When the (110) surface of Fe₄Co intermetallic (I4/m) (t_film = 8.9 Å) is calculated with DFT (PBEsol), the surface energy is 3.0 J/m².

We ran DFT (PBEsol) on AlIn2Ga3As6 (P31m) and found that its highest zone-centre vibration of the computed cell is 356.0 cm⁻¹ and its energy of mixing from InGaAs2 and AlGaAs2 in the P3m1 structure is -4.113 meV/atom.

We ran DFT (LDA) on the (11-20) surface of GaAlPAs (P3m1) (t_film = 9.8 Å) (remark: doubtful: it includes the strain energy of another functional's geometry) and found that its surface energy is 0.8 J/m².

When the neutral O interstitial (Oᵢ) in Ga₂BAl₃N₆ (P31m) (36-atom supercell, referenced to the pure elements) is calculated with DFT (PBEsol), the formation energy is 1.3 eV.

When Cd6Zn4S6Te3Se (P1) is calculated with DFT (PBE) (remark: doubtful: it includes the strain energy of another functional's geometry), the energy of mixing from Cd3Zn2S3Se2 and Cd3Zn2S3Te2 in the Cm structure is 0.770 meV/atom.

We ran revPBE on a thin film exposing the (100) face of TaGa₃ intermetallic (t ≈ 10 Å, outermost Ga atoms replaced with Pd) and found that its density of states within about 0.2 eV of the Fermi level is 0.718 states/eV per atom.

We ran MACE-MPA-0 (machine-learned potential) on the (10-10) surface of layered hexagonal AlN (P63/mmc) (11.5 Å film) and found that its surface energy is 1.7 J/m².

We ran DFT (LDA) on a free-standing 2D crystal of delta-gallium monoselenide (P6₃mc) (1 ML) and found that its ionization potential is 6.0 eV. Experiment gives GaSe (P-6m2) an ionisation energy of 5.4 eV (ultraviolet photoemission in ultrahigh vacuum).

When Te incorporated on the Se sublattice (TeSe) (next to 4 Mg and 2 Zn) in ordered Mg₀.₅Zn₀.₅Se (P4/mmm) (substituted fraction x = 1/16) is calculated with DFT (PBEsol), the density of states within about 0.4 eV of the Fermi level is 0.126 states/eV per atom.

When neutral C on the Si site (CSi) (site 4 of 4) in ordered Sn₀.₂Si₀.₈C (R3m) (30-atom supercell, referenced to the pure elements) is calculated with DFT (PBEsol), the formation energy is 4.1 eV.

We ran DFT (PBE) on the (001) surface of MoGe (P213) (5.0 Å film) and found that its mean distance to the nearest neighbour is 2.497 Å, its distance between the film's outermost nuclei is 3.157 Å and its shortest distance between two atoms is 2.423 Å.

We ran PET-OMat-S (machine-learned potential) on TiTaRu₂Al₂ intermetallic (Pmm2) and found that its formation energy is -0.4 eV per atom.

When Pb4Hf3ZrS12 (Pm) is calculated with DFT (LDA), the hole mass (harmonic mean over directions) is 0.563 m_e and the energy of mixing from PbZrS3 and PbHfS3 in the Pnma structure is 0.099 meV/atom.

When a neutral Al-site vacancy (VAl) (site 3 of 3) in Al₃InSb₂As₂ (Pmm2) (32-atom supercell, referenced to the pure elements) is calculated with DFT (PBEsol), the formation energy is 2.6 eV.

When the (0001) surface of hcp elemental ruthenium (t_film = 6.4 Å) is calculated with RPBE, the density of states within about 0.2 eV of the Fermi level is 0.977 states/eV per atom.

We ran MACE-MPA-0 (machine-learned potential) on the (100) surface of strontium calcium titanium oxide SrCaTi₂O₆ (I-42m) (t_film = 5.4 Å) and found that its surface energy is 0.8 J/m².